Simulation summary

Crystal  Space group  System  Functional  Calculated E_gap [eV]  measured
Cd1 Mg3 S4  Pm3̄m, no. 221  -  HSE03  1.32  -
copper disulfide  Pnnm, no. 58  (100) surface, 11.8 Å film  DFT-PBE  0.00  bulk CuS2 (Pa-3): band gap 0 eV (a metal, no gap)